When as-grown cubic BN with 10^18 cm⁻³ Be doping (growth conditions: 1700 °C, anion share 1) is calculated with our DFT code (r²SCAN), the log10 of the hole concentration in cm⁻³ is 17.38, the acceptor ionisation energy is 0.174 eV and the thermodynamic supersaturation is -1.40 eV.
We ran r²SCAN+rVV10 on Ruddlesden-Popper Ba2PbO4 [#139] and found that its volume per atom is 18 A^3/atom. In experiments on Ba2PbO4 (I4/mmm), the volume is 17.53 Å³/atom (diffraction).
When La on 3-plane MgS on Ge(110) is calculated with our DFT code (LDA), the electron SBH is 0.394 eV and the work of separation is 1.43 J/m2.
When CaThBi4 [#63] is calculated with r²SCAN+rVV10, the net spin moment is 0.0 μ_B/atom.
We ran r²SCAN+rVV10 on the (0001) surface of ThCu2P2 [P-3m1] and found that its ionization potential (IP) is 4.5 eV.
When Ti–VO–Sr complex (threefold O site) in HfO2 at Δμ(O) = −2 eV is calculated with VASP (PBEsol, Makov-Payne) (remark: Fermi level 2 eV below the conduction edge), the formation energy of the defect is 1.92 eV.
We ran DFT (r2SCAN) on GdMnSi [#129] (remark: the magnetic order is undecided) and found that its maximum local magnetic moment is 7.30 Bohr magnetons, its saturation magnetic polarisation Js is 1.55 T, its absolute value of the spin polarization at EF is 11 % and its FM stabilisation energy against the most favourable competing order is -122 meV per magnetic atom. Experimentally, it has a saturation moment per atom of 1.667 μB (magnetisation).
When CdUO4 [#65] is calculated with r²SCAN+rVV10, the density is 8.15 g/cm^3, the formation energy ΔEcp relative to the most competing phases is 5 meV per atom and the cohesive energy of the solid is 5.80 eV atom⁻¹.
When ErPd2Si2 [I4/mmm] is calculated with DFT (r2SCAN) (remark: 4f moments left out), the net spin moment is 0.0 μ_B/atom. Experiment gives ErPd2Si2 (I4/mmm) a saturation moment per atom of 1.52 μB (single crystal, in a saturating field, along c, 1.8 K, vibrating-sample magnetometry at 120 kOe along the easy c axis).
When NaGe2AsCl14 [P-31c] is calculated with vdW-DF-cx, the E_form is -1.0 eV atom⁻¹.
When CsCu(OH)2 [#14] is calculated with r²SCAN+rVV10, the net spin moment is 0.0 μ_B/atom.
We ran DFT (r2SCAN) on HeY3Zr5C7 [#47] and found that its E_form is -0.6 eV atom⁻¹.
When TaCrSi(001) [#62] is calculated with DFT (r2SCAN), the surface energy γ is 2.9 J/m2.
We ran DFT (r2SCAN) on Nb5SiSb2 [#140] and found that its E_form is -0.5 eV atom⁻¹.
We ran DFT (r2SCAN) on Si: the Si(001) surface with 4 Ge added, structure f9ba50 and found that its total energy change from the initial state is -3.08 eV.
When mazorite (Ba3(PO4)2) is calculated with DD-r²SCANH with spin-orbit coupling, the calculated energy band gap is 8.8 eV.